Computed values

Within r2SCAN meta-GGA, Na2CuF4 (P21/c) is found to have a lattice constant a of 3.270 Å, a b lattice parameter of 9.198 Å, a lattice parameter c of 5.592 Å, a calculated density of 3.666 g/cm^3, an average nearest-neighbor distance of 2.012 Å and a β (conventional cell) of 92.45 deg. Experimentally, Na2CuF4 (P21/c) has a = 3.267 Å (single crystal, single-crystal X-ray diffraction, on the paper's own axes).

Within SevenNet-l3i5 (machine-learned potential), Ag8O3F (P-3m1) is found to have a c44 of 32.28 GPa, a frequency of the highest optical mode at Γ in the computed cell of 315.1 cm-1, an energy relative to the composition-weighted average of Ag2F and Ag2O in their P-3m1 forms of -13.60 meV/atom, a Poisson's ratio (Voigt–Reuss–Hill average) of 0.381, a longitudinal wave velocity of the polycrystalline aggregate of 4.029 km/s and a polycrystalline transverse sound velocity of 1.768 km/s.

The neutral vacancy in 2H-metallic silver (relative to the pure elements, supercell of 36 atoms) was studied in DFT (PBE) (remark: doubtful: it includes the strain energy of another functional's geometry), where its defect formation enthalpy ΔHf equals 0.80 eV. As measured, Ag (Fm-3m) has a vacancy formation energy of 1.09 eV (length and x-ray expansion).

monoclinic InGaO3 (100) (12.7 Å slab) was studied in DFT (PBEsol), where its average nearest-neighbor distance equals 1.907 Å, its height difference between the highest and lowest nuclei in the film equals 10.63 Å and its smallest interatomic separation equals 1.823 Å.

anti-CdCl2-type dicesium oxide (11-20) (10.3 Å slab) was studied in HSEsol, where its electron affinity (EA) equals 1.08 eV. Experimentally, Cs2O (R-3m) has an electron affinity of 0.6 eV (n-type).

The (10-10) surface of wurtzite ZnS (P63mc) (6.6 Å film) was studied in HSE06@PBE, where its theoretical Eg equals 3.55 eV. In the lab, bulk ZnS (2H, P63mc) shows a band gap of 3.91 eV (2 K, gap at Gamma).

Within r2SCAN meta-GGA, Au incorporated on the Al sublattice in HfAl2 (Fd-3m) (3.12% Au doping) is found to have an electronic density of states near the Fermi level (within about 0.4 eV) of 0.328 states/eV per atom.

cubic Mn3Ga (110) (Fm-3m) (4.0 Å slab) was studied in DFT-LDA (remark: not the ground state; doubtful), where its work function Φ equals 5.03 eV.

BaAg2ZrO4 (C2/m) was studied in DFT (PBEsol), where its lattice constant a equals 12.50 Å, its b lattice parameter equals 3.439 Å, its lattice parameter c equals 6.719 Å, its calculated density equals 5.915 g/cm^3, its average nearest-neighbor distance equals 2.103 Å and its average distance d_avg from Zr to the 6 nearest atoms equals 2.133 Å.

Within DFT (PBEsol), a sheet of PdPtBrCl3 is found to have an electron affinity (EA) of 4.86 eV.

The (010) surface of CoCuSi2 (Pmn21) (10.4 Å film) was studied in DFT (PBE), where its average nearest-neighbor distance equals 2.311 Å, its height difference between the highest and lowest nuclei in the film equals 9.189 Å and its smallest interatomic separation equals 2.248 Å.

Within DFT (PBEsol), K2TlBi3S6 (C2/m) (remark: doubtful: it relaxed to a cell whose proportions differ from the given one's by over 8%) is found to have an ε(0) of 47.7.